Relaxed structures from a DFT study of GaP (F-43m) with Te on 1.56% of the P sites (3.9×10²⁰ cm⁻³); periodic array of neutral dopants, at the undoped r2SCAN lattice

They can include metastable forms, forms that only their symmetry keeps from distorting, and reference structures, such as a clean host or a free molecule. Many lattices were held, and may come from another functional.

A doped cell (64 Ga, 63 P and 1 Te atoms), relaxed in r2SCAN on the undoped crystal's lattice:
128
Lattice="0 10.904 10.904 10.904 0 10.904 10.904 10.904 0" pbc="T T T"
P 1.398 1.398 1.374
P 4.089 4.089 1.372
P 6.78 6.78 1.374
Te 9.541 9.541 1.363
P 4.09 1.364 4.09
P 1.364 4.09 4.09
P 6.814 4.088 4.09
P 4.088 6.814 4.09
P 9.53 6.78 4.124
P 6.78 9.53 4.124
P 12.302 9.552 4.124
P 9.552 12.302 4.124
Ga 2.726 2.726 5.452
Ga 5.452 5.452 5.452
Ga 8.181 8.181 5.469
Ga 10.901 10.901 5.469
P 6.814 1.364 6.814
P 4.089 4.089 6.815
P 9.532 4.089 6.815
P 1.364 6.814 6.814
P 6.814 6.814 6.816
P 12.268 6.814 6.818
P 4.089 9.532 6.815
P 9.541 9.541 6.824
P 14.993 9.55 6.815
P 6.814 12.268 6.818
P 12.268 12.268 6.816
P 9.55 14.993 6.815
Ga 5.452 2.726 8.178
Ga 2.726 5.452 8.178
Ga 8.177 5.456 8.182
Ga 13.63 5.452 8.178
Ga 5.456 8.177 8.182
Ga 10.907 8.175 8.184
Ga 8.175 10.907 8.184
Ga 13.626 10.905 8.182
Ga 5.452 13.63 8.178
Ga 10.905 13.626 8.182
P 9.53 1.398 9.506
P 6.814 4.09 9.54
P 12.268 4.092 9.54
P 4.09 6.814 9.54
P 9.541 6.816 9.542
P 14.99 6.814 9.54
P 1.398 9.53 9.506
P 6.816 9.541 9.542
P 12.266 9.541 9.542
P 17.684 9.552 9.506
P 4.092 12.268 9.54
P 9.541 12.266 9.542
P 14.992 12.268 9.54
P 6.814 14.99 9.54
P 12.268 14.992 9.54
P 9.552 17.684 9.506
Ga 8.181 2.743 10.907
Ga 5.456 5.456 10.903
Ga 10.907 5.458 10.901
Ga 2.743 8.181 10.907
Ga 8.179 8.179 10.905
Ga 13.624 8.175 10.901
Ga 5.458 10.907 10.901
Ga 10.903 10.903 10.905
Ga 16.339 10.901 10.907
Ga 8.175 13.624 10.901
Ga 13.626 13.626 10.903
Ga 10.901 16.339 10.907
P 9.541 4.098 12.267
P 6.816 6.816 12.267
P 12.266 6.816 12.267
P 4.098 9.541 12.267
P 9.541 9.541 12.267
P 14.984 9.541 12.267
P 6.816 12.266 12.267
P 12.266 12.266 12.267
P 17.684 12.302 12.256
P 9.541 14.984 12.267
P 14.993 14.993 12.258
P 12.302 17.684 12.256
Ga 10.901 2.743 13.627
Ga 8.175 5.458 13.633
Ga 13.626 5.456 13.631
Ga 5.458 8.175 13.633
Ga 10.903 8.179 13.629
Ga 16.339 8.181 13.627
Ga 2.743 10.901 13.627
Ga 8.179 10.903 13.629
Ga 13.624 10.907 13.633
Ga 5.456 13.626 13.631
Ga 10.907 13.624 13.633
Ga 16.335 13.651 13.638
Ga 8.181 16.339 13.627
Ga 13.651 16.335 13.638
Ga 18.921 11.065 13.791
Ga 11.065 18.921 13.791
P 9.541 6.816 14.992
P 6.816 9.541 14.992
P 12.266 9.541 14.992
P 9.541 12.266 14.992
P 14.99 12.268 14.994
P 12.268 14.99 14.994
P 17.718 14.996 14.994
P 14.996 17.718 14.994
Ga 10.905 5.456 16.352
Ga 8.175 8.175 16.35
Ga 13.626 8.177 16.352
Ga 5.456 10.905 16.352
Ga 10.907 10.907 16.35
Ga 16.335 10.912 16.377
Ga 8.177 13.626 16.352
Ga 13.63 13.63 16.356
Ga 19.074 13.651 16.377
Ga 10.912 16.335 16.377
Ga 16.356 16.356 16.356
Ga 13.651 19.074 16.377
P 9.541 9.541 17.71
P 12.268 12.268 17.716
P 14.993 14.993 17.719
P 17.718 17.718 17.716
Ga 10.901 8.181 19.065
Ga 8.181 10.901 19.065
Ga 13.651 10.912 19.061
Ga 10.912 13.651 19.061
Ga 19.074 16.335 19.061
Ga 16.335 19.074 19.061
Ga 11.065 11.065 21.647
Ga 18.921 18.921 21.647
Ga 13.651 13.651 21.8
Ga 16.335 16.335 21.8
